Simulation summary

cadmium zinc indium oxide (CdZn2In2O6) (R3m), +3% biaxial strain in the (11-20) plane by HSE => calculated band gap Eg 1.84 eV
Mg4BiSbAs2O12 (Amm2) by mBEEF => calculated band gap Eg 3.69 eV
SrAl2S4 (I422) by HSE => calculated band gap Eg 4.97 eV
Fr2Ga2P2O (C2/m), on the lattice of Fr2Ga2As2O by r2SCAN+D3(BJ) => calculated band gap Eg 1.15 eV
RuPt2Al4 intermetallic (R-3m), +2% uniaxial strain along [0001] by v2-sregTM => calculated band gap Eg 0.00 eV
GeSi2 (I41/amd), +2% uniaxial strain along [100] by sX-LDA => calculated band gap Eg 0.55 eV
BaMgOPo (P63mc), +2% biaxial strain in the (0001) plane by HSE => calculated band gap Eg 2.60 eV
BSi2As (I-42d), -0.75% biaxial strain in the (001) plane by GW (G0W0 from HSE06) (remark: doubtful) => calculated band gap Eg 0.76 eV
calcium gold silicide (CaAu2Si2) (Fmmm) by GGA-PBEsol => calculated band gap Eg 0.00 eV
InAlN2 (P3m1), -1.5% uniaxial strain along [0001] by DSH => calculated band gap Eg 2.07 eV; vs measured: Al0.5In0.5N (alloy, wurtzite, P63mc): optical gap 2.56 eV (film, sputtered on sapphire, degenerate n-type 10^20-10^21 cm-3, Burstein-Moss shifted)
Ca3GeO (Imma) by r2SCAN0 => calculated band gap Eg 1.32 eV; vs measured: band gap 0.8 eV (powder, diffuse reflectance)
V5Ga intermetallic (P2/m) by HSE => calculated band gap Eg 0.00 eV
barium copper gallium sulfide (BaCu2GaS4) (I-42m) by HSE => calculated band gap Eg 0.00 eV
PtAg (Pmmn) by HSE (remark: doubtful) => calculated band gap Eg 0.00 eV
ZnIn2Te4 (P-42m) by DD-r2SCANH => calculated band gap Eg 1.65 eV; vs measured: ZnIn2Te4 (β, chalcopyrite type): band gap 1.4 eV
lithium calcium silver bromide (LiCa2AgBr6) (R3), on the lattice of LiCa2AgCl6 by HSE => calculated band gap Eg 5.01 eV
Ta8MnMo intermetallic (P-1), at 5 GPa by HSE => calculated band gap Eg 0.00 eV
SrZnAsF (P4/nmm) by DD-RSH-CAM => calculated band gap Eg 1.99 eV
PbTiO3 (P21/m), -1.5% biaxial strain in the (100) plane by HSE => calculated band gap Eg 4.16 eV
Nb4InC2O (P-6m2) by HSE => calculated band gap Eg 0.00 eV
In2Al3GaAs4P2 (Cm), at 1 GPa by GW (G0W0 from r2SCAN) => calculated band gap Eg 1.51 eV
Ta2Ga (I4/mmm) by rSCAN => calculated band gap Eg 0.00 eV
titanium molybdenum carbide (TiMoC) (R-3m), on the lattice of TiNbC by HSE => calculated band gap Eg 0.00 eV
CsRbScInO4 (P2/m), on the lattice of CsRbTlInO4 by HSE => calculated band gap Eg 3.74 eV
In3AlNSb3 (Cm) by DFT-LDA => calculated band gap Eg 0.00 eV
Mg2Cd3S3Te2 (R3m), +1.6% uniaxial strain along [11-20], other dimensions held by HSE => calculated band gap Eg 1.01 eV
Zr4CN (I-4m2), on the lattice of Ti4CN by HSE => calculated band gap Eg 0.00 eV
SbRh3 (Pm-3m) by PBEsol+DMFT => calculated band gap Eg 0.00 eV
ReNi2 intermetallic (Cmcm) by HSE => calculated band gap Eg 0.00 eV
Pt2Pd2Cd intermetallic (Immm) by optB88-vdW => calculated band gap Eg 0.00 eV
CaMgTl2Br6 (R-3) by GW (G0W0 from PBEsol) => calculated band gap Eg 5.29 eV
rubidium tin indium bromide (RbSnInBr6) (P312) by GW (G0W0 from r2SCAN) => calculated band gap Eg 3.85 eV